At the r²SCAN level, Ba₂NdSbO₆ (R-3) shows a mean atomic volume of 16 A^3/atom. As measured, Ba2NdSbO6 (Fm-3m) has a volume of 15.59 Å³/atom (diffraction). At the rev-vdW-DF2 level, lutetium carbodiimide (Lu₂(CN₂)₃) (C2/m) shows a mean atomic volume of 15 A^3/atom. When Lu2(CN2)3 (R32) is measured, the volume is 15.16 Å³/atom (293 K, diffraction). According to r²SCAN, sodium tetrafluoroaluminate (NaAlF₄) (Pnc2) has a mean atomic volume of 11 A^3/atom. Measurements on NaAlF4 (Cmcm) find a volume of 11.84 Å³/atom (diffraction). At the PBEsol level, LiCa2CuSb4 (P-4m2) shows a mean atomic volume of 23 A^3/atom. At the r²SCAN+rVV10 level, Mg₅TaO₃N₃ (Cm) shows a mean atomic volume of 10 A^3/atom. At the r²SCAN level, CaLaIn₂ intermetallic (I4/mmm) shows a mean atomic volume of 30 A^3/atom. At the r²SCAN+rVV10 level, the cesium sodium telluride CsNaTe (Pnma) shows a mean atomic volume of 38 A^3/atom. According to r²SCAN+rVV10, the potassium rhenium phosphide K₃Re₂P₄ (Cm) has a mean atomic volume of 29 A^3/atom. According to r²SCAN, the lithium strontium antimonide Li₄SrSb₂ (P6₃/mmc) has a mean atomic volume of 23 A^3/atom. According to vdW-DF3-opt2, the cesium silver chloride Cs₅Ag₂Cl₄ (I4/mmm) has a mean atomic volume of 33 A^3/atom. At the r²SCAN level, Cu2Al3 (P-3m1) shows a mean atomic volume of 15 A^3/atom. At the r²SCAN level, the hafnium zinc nitride Hf₂ZnN (P6₃/mmc) shows a mean atomic volume of 16 A^3/atom.